Simulation summary

ilmenite-type nickel titanate | r2SCAN0 | calculated bandgap energy: 5.7 eV
Pb2MnO4 (space group P-421c, #114) | optB88-vdW | volume per atom: 15 Å³ per atom; vs experimental value: volume = 14.98 Å³/atom (diffraction)
Mg3Al2Si3O12 garnet | HSEsol | formation energy from the elements: -3.1 eV atom⁻¹; vs experimental value: formation enthalpy = -3.2604 eV/atom (pyrope, 298 K)
Co2SiO4 (space group Pnma) | r2SCANh | calculated lowest direct bandgap: 3.08 eV
Li2SiO3 (space group Cmc21), on the r2SCAN structure | diffusion Monte Carlo | cohesive energy E_coh: 5.49 eV atom⁻¹
orthoferrite YFeO3 | r2SCAN (remark: without LO-TO splitting) | highest Γ-point phonon frequency: 626 1/cm
Ba2HgS5 (space group Pnma, #62) | HSE06 | calculated lowest direct bandgap: 2.72 eV
Ni2Si (dinickel silicide) (space group Pnma, #62) | MS2 | lattice parameter a: 4.919 angstrom | cell length b: 3.691 angstrom | unit cell dimension c: 7.007 angstrom; vs experimental value: a = 7.061, b = 4.992, c = 3.741 Å (orthorhombic Co2Si-type, 300 K, Pbnm setting, powder x-ray diffraction, on the paper's own axes)
SrAuSi3 (space group I4mm, #107) | r2SCAN+D4 | lattice parameter a: 4.404 angstrom | unit cell dimension c: 9.901 angstrom; vs experimental value: a = 4.409, c = 9.947 Å
LiNiPO4 (space group Pnma) | r2SCANh | volume per atom: 10 Å³ per atom; vs experimental value: volume = 9.81 Å³/atom (diffraction)
MnPSe3 (manganese phosphorus triselenide) (space group R-3, #148) | PBE+D3 (remark: D3 may have made this false) | volume per atom: 22 Å³ per atom
fluorite-type lutetium dihydride (space group Fm-3m, #225) | RPBE | longitudinal sound speed cl: 4.22 km s⁻¹ | shear sound velocity: 2.51 km s⁻¹ | Debye temperature: 372 K; vs experimental value: Debye temperature = 361 K
defect chalcopyrite HgGa2S4 (space group I-4) | PBE0 | formation energy from the elements: -0.7 eV atom⁻¹
rock-salt CsF (space group Fm-3m) | PBEsol | shear modulus of a randomly oriented polycrystal: 10.7 GPa | isotropic Young's modulus: 28.1 GPa | isotropic Poisson's ratio: 0.317 | single-crystal elastic constant C11: 48.5 GPa | single-crystal elastic constant C12: 14.1 GPa | single-crystal elastic constant C13: 14.1 GPa; vs experimental value: shear modulus = 9.61 GPa (NaCl structure, polycrystal, 298 K, Voigt-Reuss-Hill average of single-crystal constants, from single-crystal elastic constants), Young's modulus = 25.41 GPa (NaCl structure, polycrystal, 298 K, Voigt-Reuss-Hill average of single-crystal constants, from single-crystal elastic constants), Poisson's ratio = 0.318 (Voigt-Reuss-Hill average of Haussühl's measured elastic constants), C11 = 44.06 GPa (NaCl structure, single crystal, 298 K, adiabatic, ultrasonic), C12 = 13.8 GPa (NaCl structure)
trigonal Te (space group P3121) | HSEsol | volume per atom: 34 Å³ per atom; vs experimental value: volume = 33.77 Å³/atom (diffraction)
Cu3CdTi4O12 (space group Im-3, #204) | r2SCAN+D3 | volume per atom: 10 Å³ per atom; vs experimental value: volume = 10.09 Å³/atom (diffraction)